When Mg2ZnO3 (P3m1) (P3m1 order with 33% unlike pairs) is calculated with GGA-PBE (remark: doubtful: it includes the strain energy of another functional's geometry), the energy of formation is -2.09 eV per atom. We ran r²SCAN on ordered AlP0.75Sb0.25 (#8) (sheared by +1.2% between the [010] and [001] axes) and found that its energy relative to the unstrained cell is 0.502 meV/atom and its shear stress is 0.595 GPa. When O6PbSn2Sr (#187) is calculated with r²SCAN, the calculated band gap is 3.06 eV. We ran PW91 on NZr2 (#136) (biaxially strained by -4.5% in the (001) plane, cell otherwise fixed) and found that its density of states within about 0.2 eV of the Fermi level is 0.545 states/eV per atom. We ran GGA-PBE on beta-Si3N4 (P63/m) (started as P63) and found that its energy relative to the P63/m structure is 0.00 meV/atom. When CN2NbV2 (#6) is calculated with MACE-MPA-0 (machine-learned potential), the lowest optical phonon at the zone centre (negative if imaginary) is 49.17 cm⁻¹. When CoMo2Ni2 (#107) is calculated with r²SCAN, the density of states within about 0.2 eV of the Fermi level is 0.810 states/eV per atom, the spin polarisation near the Fermi level is -39.31 % and the largest spin moment on one atom is 1.540 μB. We ran GGA-PBEsol on PSn (#216) and found that its energy of formation is 0.24 eV per atom. When GaIn5P6 (#157) is calculated with r²SCAN, the mean electron mass is 0.09 electron masses. We ran GFN1-xTB (tight binding) on MoRu11 (R32) (-0.5% uniaxial strain along [1-100]) and found that its energy relative to the unstrained cell is 0.316 meV/atom and its uniaxial stress, positive in tension is -1.633 GPa. We ran LAK on HfO8SiZr2 (#38) (remark: doubtful: it includes the strain energy of another functional's geometry) and found that its energy of formation is -3.36 eV per atom. When BaZrO3 (I4/mcm) is calculated with rigid-ion Morse (force field), the volume is 14.8 Å³ per atom. In experiments on BaZrO3 (Pm-3m), the volume is 14.73 Å³/atom (diffraction).